EAM (force field) gives Ti (titanium) (#225) (+3% biaxial (110) strain at constant perpendicular cell length) an energy relative to the unstrained structure of 24.75 meV/atom and an average in-plane stress (tensile positive) of 7.044 GPa.
DFT-LDA gives HfNbO8V2 (#10) (+3% isotropic strain within the (001) plane) a mean density of states in a window of roughly ±0.4 eV centred on EF of 0.557 states/eV per atom, a spin polarization near EF of 85.36 %, a largest local spin magnetic moment μ_spin of 1.336 Bohr magnetons, an energy relative to the unstrained structure of 15.60 meV/atom and an average in-plane stress (tensile positive) of 8.437 GPa.
DFT-LDA predicts that β-Si3N4 (P63/m) (at 2.5 GPa) has a mean atomic volume of 10.1 Å^3/atom. As measured, Si3N4 (P63/m) at ambient pressure has a volume of 10.39 Å³/atom (200 K, diffraction).
PBE+D3(BJ) gives AsCaIZn (#25) an electron effective mass m* of 0.21 m_0.